Computed values

Within TPSS, yttrium niobium oxide (YNbO4) (P21, monoclinic) (under biaxial strain of -1% in the (001) plane) is found to have an average volume per atom of 12.1 Å3/atom. In experiments on unstrained YNbO4 (C2/c), the volume is 12.36 Å³/atom (diffraction).